According to r²SCAN+D3(BJ), a nanosheet of triclinic ordered Al0.25In0.75Se (P1) (2 monolayers) (remark: doubtful) has an IP of 5.60 eV. At the PBE level, a nanosheet of BiSbSe3 shows an IP of 5.64 eV. At the LDA level, a nanosheet of rhombohedral GeBiSbTe4 (R3m) (layer number N = 1) shows an IP of 5.17 eV. At the HSE06 level, a (11-20) slab of wurtzite InSb (slab thickness = 4.7 Å) shows an IP of 5.40 eV. In experiments on InSb (F-43m), the ionisation energy is 4.9 eV. At the PBE level, the neutral Vac_S defect in a sheet of MoSTe (supercell of 36 atoms at an in-plane biaxial strain of +1%) (remark: doubtful) shows an IP of 4.16 eV. At the PBE level, a (11-20) slab of rhombohedral ZnSiN2 (R3m) (slab thickness = 9.3 Å) shows an IP of 5.40 eV. At the LDA level, a (11-20) slab of rhombohedral MgPbSSe (R3m) (slab thickness = 6.1 Å) shows an IP of 4.77 eV. According to PBE+D3(BJ), a sheet of 3R-MoS2 (R3m) (3 layers) (remark: doubtful) has an IP of 5.17 eV. Experimentally, MoS2 (2H monolayer, P63/mmc) has an ionisation energy of 6.02 eV (monolayer, UPS).